With r²SCAN+U, we obtain for NbWO5 (niobium tungsten oxide) (P-1) a bulk elastic modulus of 116 GPa.

With r²SCAN+rVV10, we obtain for AuSb (gold antimonide) (Fm-3m) a bulk elastic modulus of 100 GPa.

With r²SCAN, we obtain for Li3BaGe2 (C2/m) a bulk elastic modulus of 32 GPa.

With r²SCAN, we obtain for 6H-perovskite Ba3NiIr2O9 a bulk elastic modulus of 114 GPa.

Calculations on intermetallic WIr2 (Pnma) with r²SCAN yield a bulk elastic modulus of 370 GPa.

Calculations on tetragonal W5Si3 with LDA yield a bulk elastic modulus of 295 GPa.

With r²SCAN, we obtain for PbB2Se4 (I422) a bulk elastic modulus of 45 GPa.

With r²SCAN, we obtain for LaIr2Ge2 (lanthanum iridium germanide) (P4/nmm) a bulk elastic modulus of 162 GPa.

With r²SCAN, we obtain for Mg2As2O7·2H2O (P2_1/c) a bulk elastic modulus of 60 GPa.

With r²SCAN+rVV10, we obtain for intermetallic ScPt2In (Fm-3m) a bulk elastic modulus of 165 GPa.

Experiment gives La2O3 (P-3m1) a bulk modulus of 102 GPa (powder, high-pressure X-ray diffraction). Calculations on cubic La2O3 (Ia-3) with r²SCAN+rVV10 yield a bulk elastic modulus of 122 GPa.

Calculations on perovskite YGaO3 with r²SCAN+rVV10 yield a bulk elastic modulus of 206 GPa.

Calculations on LiMnI3 (lithium manganese iodide) (C2/m) with r²SCAN+rVV10 yield a bulk elastic modulus of 13 GPa.

With r²SCAN, we obtain for FeRhO4 (Cmmm) a bulk elastic modulus of 182 GPa.

With r²SCAN, we obtain for Zr3Ti2Si3 (P63/mcm) a bulk elastic modulus of 139 GPa.

Calculations on Pt11ZnGe24 (platinum zinc germanide) (P2/m) with r²SCAN yield a bulk elastic modulus of 118 GPa.

Calculations on BaCaTi2O6 (barium calcium titanium oxide) (Amm2) with r²SCAN+rVV10 yield a bulk elastic modulus of 107 GPa.

With r²SCAN+rVV10, we obtain for Sb14Te13Se8 (R-3) a bulk elastic modulus of 32 GPa.

With r²SCAN, we obtain for Mg2RhGe2 (magnesium rhodium germanide) (C2/m) a bulk elastic modulus of 89 GPa.

With r²SCAN, we obtain for TmNb2B6 (P6/mmm) a bulk elastic modulus of 252 GPa.

Calculations on TiSiO3 (C2/m) with r²SCAN+U+rVV10 yield a bulk elastic modulus of 144 GPa.

With r²SCAN, we obtain for KSrBiHfO6 (F-43m) a bulk elastic modulus of 154 GPa.

Calculations on Ti3NbAl2C2 (P3m1) with r²SCAN yield a bulk elastic modulus of 157 GPa.

With r²SCAN, we obtain for ScTi4N5 (scandium titanium nitride) (C2/m) a bulk elastic modulus of 275 GPa.

With r²SCAN, we obtain for YBrF2 (P21/m) a bulk elastic modulus of 62 GPa.

Calculations on Tl2Nb3Se6 (thallium niobium selenide) (P-62m) with r²SCAN yield a bulk elastic modulus of 55 GPa.

Calculations on intermetallic Rh2Sn3 (P6_3/mmc) with r²SCAN yield a bulk elastic modulus of 126 GPa.

With r²SCAN, we obtain for intermetallic V2Cu (Immm) a bulk elastic modulus of 138 GPa.

Calculations on Cs2SiCl6 (Fm-3m) with r²SCAN+rVV10 yield a bulk elastic modulus of 16 GPa.

With r²SCAN+U, we obtain for ZrWO4 (zirconium tungsten oxide) (I4_1/amd) a bulk elastic modulus of 279 GPa.

With r²SCAN, we obtain for ZrCu6Si2 (zirconium copper silicide) (P-3m1) a bulk elastic modulus of 155 GPa.

With r²SCAN, we obtain for ordered Mg0.5Zn0.5S (Pna2_1) a bulk elastic modulus of 68 GPa.